Simulation summary

With PBEsol+DMFT, we obtain for Sc2MnCuSi4 (Amm2) a largest long-lived d-shell local moment in the paramagnetic state of 1.350 μ_B and a maximum instantaneous local moment of a d shell of 2.199 μ_B.

With HSE, we obtain for Sc6SeTe8 (P3m1) (-1% biaxial strain in the (0001) plane) a calculated direct gap Eg,dir of 1.758 eV.

With GGA-PBEsol, we obtain for Fe2Ni5Pd5 (Pmm2) (Pmm2 order with 38% unlike pairs) a magnetic moment per atom of 0.9 Bohr magnetons per atom.

With LDA, we obtain for ZnNbVO6 (Cm) (+1% uniaxial strain along [100]) (remark: doubtful) a CBM effective mass of 2.65 m0.

With PET-OMat-S (machine-learned potential), we obtain for NbRuCoAl (F-43m) a frequency of the lowest Γ-point optical mode (negative values denote imaginary frequencies) of 195.4 cm-1.

Calculations on VWS4 (C2/m) with HSE06+D3(BJ) yield a volume per atom of 16 A^3/atom.

With HSE06+D3(BJ), we obtain for SeOI2 (P21/c) (at 1 GPa) a CBM effective mass of 0.86 m0.

With optB88-vdW, we obtain for 1T-ZrSe2 (at 0.5 GPa) a G_VRH of 24.58 GPa, a Hill Young's modulus EH of 60.90 GPa, an elastic modulus C11 of 117.9 GPa, an elastic modulus C12 of 26.40 GPa and an elastic modulus C13 of 12.99 GPa.

Experimentally, V3Si (Pm-3n) has a longitudinal speed of sound of 7.116 km/s (ultrasonic), a transverse speed of sound of 3.82 km/s (by ultrasound) and a Debye temperature of 300 K (A15, from elastic constants, low temperature). Calculations on A15 V3Si (Pm-3n) with PET-OMat-S (machine-learned potential) yield a polycrystalline P-wave velocity of 6.802 km/s, a transverse acoustic velocity vT in polycrystalline form of 3.494 km/s and a Debye characteristic temperature from elastic data of 495.6 K.

Calculations on Pt3GeS4 (Pmm2) with N12 yield a formation enthalpy of 0.0 eV atom⁻¹.

With LDA, we obtain for Cs2ReF6 (P-3m1) (+1.5% biaxial strain in the (0001) plane) a maximum site-projected spin moment of 2.285 μ_B.

With r²SCAN+SOC, we obtain for Lu8O8H7F (R3m) (at 10 GPa) a CBM effective mass of 0.86 m0.